Calculated properties

* SnGeSi$_8$ (Cm, #8): GFN1-xTB (tight binding) speed of sound (longitudinal, polycrystalline) 6.738 km/s, v$_t$ (polycrystal) 3.669 km/s, Debye temperature from elastic constants 428.7 K
* InBNP (P3m1, #156), at p = 7.5 GPa: PBEsol (remark: without LO-TO splitting) highest phonon wavenumber at q = 0 (without LO–TO splitting) 968 cm-1
* AlGa$_3$As$_4$ (Cm, #8), keeping the Ga$_3$AlP$_4$ lattice: MACE-MPA-0 (machine-learned potential) frequency of the lowest Γ-point optical mode (negative values denote imaginary frequencies) 39.48 cm-1
* In$_2$O$_3$ (C2/m, #12): r²SCAN frequency of the lowest Γ-point optical mode (negative values denote imaginary frequencies) 67.29 cm-1, average ε$_∞$ 4.852, n$_{avg}$ (long-wavelength limit, mean over directions) 2.203; vs experiment: In2O3 (Ia-3): refractive index = 1.9985 (minimum-deviation prism); In2O3 (bixbyite, Ia-3): electronic permittivity = 4.6
* HfTiMoZn (P4mm): r²SCAN bulk resistivity × MFP, basal plane 8.468 10⁻¹⁶ Ω m², c-axis resistivity–mean free path product 15.13 10⁻¹⁶ Ω m²
* Cu$_2$LiKBr$_4$ (I222, #23), under uniaxial strain of +1% in the [010] direction: r²SCAN (remark: without LO-TO splitting) highest phonon wavenumber at q = 0 (without LO–TO splitting) 302 cm-1
* Ni$_2$Cu$_2$Ti (I4/mmm, #139): PBEsol+DMFT largest lasting magnetic moment of any d shell in the paramagnetic regime 0.279 μB, max. instantaneous d moment 1.649 μB, mass enhancement m*/m 1.496
* CoSc$_3$ (P6$_3$/mmc, #194): r²SCAN frequency of the lowest Γ-point optical mode (negative values denote imaginary frequencies) -108.5 cm-1
* YScO$_4$ (Cm, #8): BLYP CBM effective mass 3.71 m_0
* Sr$_4$TeSe$_3$ (R$\bar{3}$m, #166): PBEsol single-crystal elastic constant C13 29.65 GPa, single-crystal elastic constant C33 68.66 GPa, single-crystal elastic constant C44 35.62 GPa, Poisson's ratio (Voigt–Reuss–Hill average) 0.237, speed of sound (longitudinal, polycrystalline) 4.072 km/s, v$_t$ (polycrystal) 2.389 km/s
* Sn$_8$Cu$_2$AuNi (I4/mmm, #139): r²SCAN frequency of the lowest Γ-point optical mode (negative values denote imaginary frequencies) 54.10 cm-1
* Pt$_4$ZrHfMg$_2$ (P4/mmm, #123): r²SCAN cell volume per atom 17.1 Å^3/atom
* AlIn$_3$Te$_6$ (R3, #146): PBEsol+D3 D(E) averaged from about 0.2 eV below to about 0.2 eV above E$_F$ 0.100 states/eV per atom
* Al$_3$PAs$_2$ (I$\bar{4}$m2, #119): PBEsol ε(0) 11.3
* Cu$_3$Ni$_2$Zr (P6/mmm, #191): HSE06 theoretical band gap 0.00 eV
* BeS (P42/mnm): PBEsol E$_{form}$ -1.05 eV/atom; vs experiment: BeS (sphalerite, F-43m): formation enthalpy = -56.1 kcal/mol (powder)
* Pb$_5$S$_3$Te$_2$ (C2/m, #12): PBEsol bulk modulus 51 GPa
* Rb3KN4F2 (Cm): PBEsol E$_{form}$ -1.15 eV/atom
* Zn$_2$Mg$_3$O$_5$ (C2/m, #12), under biaxial strain of -1.5% in the (010) plane: r²SCAN (remark: without LO-TO splitting) highest phonon wavenumber at q = 0 (without LO–TO splitting) 589 cm-1
* TiOsIrIn (F-43m): HSE06 (remark: doubtful: it includes the strain energy of another functional's geometry) E$_{form}$ -0.59 eV/atom
* MoZrN (P31m, #157): r²SCAN ρ(300 K) 42.7 μΩ cm
* GaIn$_2$PSb$_2$ (P3m1, #156), keeping the In$_2$GaAsSb$_2$ lattice: r²SCAN (remark: without LO-TO splitting) highest phonon wavenumber at q = 0 (without LO–TO splitting) 302 cm-1
* WNbS$_4$ (P2/m, #10): r²SCAN (remark: doubtful: it includes the strain energy of another functional's geometry) mixing energy relative to NbS$_2$ and WS$_2$ in the R$\bar{3}$m structure 4.710 meV atom⁻¹
* Ga$_2$AlP$_3$Ge$_3$S$_3$ (P31m, #157): HSE06+D3(BJ) bulk modulus 43 GPa
* NaMnSb (P4/nmm), -1.5% uniaxial strain along [100]: r²SCAN max. Γ phonon freq. (computed cell) 208.7 cm-1, maximum site-projected spin moment 4.388 μB, E(ε) − E(0) 1.064 meV atom⁻¹, uniaxial stress σ (positive in tension) -0.860 GPa; vs experiment: unstrained NaMnSb (P4/nmm): ordered moment = 4.08 μB (for Mn, at 24 K, by neutron diffraction)
* SrZrN2 (P4/nmm), on the lattice of SrTiN2: PBEsol (remark: without LO-TO splitting) highest phonon wavenumber at q = 0 (without LO–TO splitting) 861 cm-1
* half-Heusler PtTiGe (F$\bar{4}$3m, #216), under uniaxial strain of +1.5% in the [110] direction, other dimensions fixed: r²SCAN E(ε) − E(0) 3.265 meV atom⁻¹, uniaxial stress σ (positive in tension) 3.933 GPa
* YLaP$_2$ (P4/mmm, #123): HSE12s bulk modulus 83 GPa
* Al$_4$GaN$_5$ (Imm2, #44): PBEsol cell volume per atom 10.7 Å^3/atom
* L12 Pd$_3$Fe, under biaxial strain of +3% in the (110) plane: MEAM (force field) cell volume per atom 14.7 Å^3/atom
* Cu$_3$Rh$_2$ (R$\bar{3}$m, #166): PBEsol single-crystal elastic constant C13 120.7 GPa, single-crystal elastic constant C33 291.6 GPa, single-crystal elastic constant C44 59.64 GPa, maximum site-projected spin moment 0.614 μB, intraband plasma frequency ω$_p$ (isotropic average) 4.254 eV, free-carrier plasma energy in the ab plane 4.011 eV
* ZrAuRh (I4mm): PBEsol single-crystal elastic constant C44 66.49 GPa, intraband plasma frequency ω$_p$ (isotropic average) 3.490 eV, free-carrier plasma energy in the ab plane 3.725 eV, Drude ħω_p (c-axis component) 2.963 eV, ⟨ρλ⟩ (orientational average) 13.87 10⁻¹⁶ Ω m², bulk resistivity × MFP, basal plane 12.00 10⁻¹⁶ Ω m²